DFT results

At the PBEsol level, a substitutional bismuth impurity at the tellurium site (BiTe) in SrLaAgSTe2 (#63) (1/12 substitution) shows a calculated gap between filled and empty levels of 0.000 eV.

According to HSE12s, a (110)-oriented surface of Ti3IrO (#63) (5.7 Å thick film) (remark: doubtful: the cells may differ in a second way, such as a distortion that only some of them made, so their differences needn't come from the stated change) has a work function of 2.85 eV.

At the r2SCAN+SOC level, a substitutional sulfur impurity at the phosphorus site (SP) in AgIn3P2Te2 (#115) (1/8 substitution) (remark: doubtful: it includes the strain energy of another functional's geometry) shows a substitution energy of 0.12 eV.

According to HSE06, a neutral molybdenum monovacancy (VMo) in MoPtNi2 (#139) (32-atom supercell) has a density of states within about 0.4 eV of the Fermi level of 0.518 states/eV per atom.

At the MGGAC level, Cs6Fe2O5 (#8) shows a largest spin moment on one atom of 3.458 μB.

At the PBEsol level, Ge6C (R3m) shows a density of states within about 0.4 eV of the Fermi level of 0.123 states/eV per atom.

According to HSE06, Pb substituting for Ag in L12 Pt3Ag (Pm-3m) (1 in 8) has a density of states within about 0.4 eV of the Fermi level of 0.614 states/eV per atom.

At the r2SCAN+D3(BJ) level, a (10-10)-oriented surface of TaMo7 (#166) (6.4 Å thick film) shows a density of states within about 0.2 eV of the Fermi level of 0.891 states/eV per atom.

According to PET-OMat-S (machine-learned potential), a substitutional lead impurity at the bismuth site (PbBi) (6-fold site) in pilsenite (Bi4Te3) (1/16 substitution) has a substitution energy of -0.49 eV.

At the PBEsol level, the (11-20) surface of AuSb (R-3m) (6.1 Å film) shows a surface energy of 0.83 J/m2.

At the rSCAN level, WPd5Pt3 (#44) (remark: doubtful: it includes the strain energy of another functional's geometry) shows an energy of formation of -0.17 eV/atom.

At the TPSSh level, a substitutional sulfur impurity at the iodine site (SI) (site 3 of 6) in MgI2 (#156) (1/24 substitution) shows a calculated widest gap near the Fermi level of 3.086 eV, a calculated gap between filled and empty levels of 0.969 eV, a net spin moment of the cell of 1 μB and a largest spin moment on one atom of 0.448 μB.

According to HISS, a (010)-oriented surface of CaAg2GeF8 (#65) (11.4 Å thick film) has an ionization energy of 8.23 eV.

According to r2SCAN, the (010) surface of Ga2Si2O7 (P21/c) (4.7 Å film) has an electron affinity of 4.60 eV.

At the DSH level, a substitutional lead impurity at the titanium site (PbTi) in columbite TiO2 (1/8 substitution) shows a calculated widest gap near the Fermi level of 4.312 eV and a calculated gap between filled and empty levels of 4.312 eV. As measured, TiO2 (Pbcn) has a band gap of 3.18 eV (powder, nanostructure, valence-loss EELS and UV-VIS diffuse reflectance).

According to PET-OMat-S (machine-learned potential), YNb2B6 (P6/mmm) has an energy of formation of -0.69 eV/atom.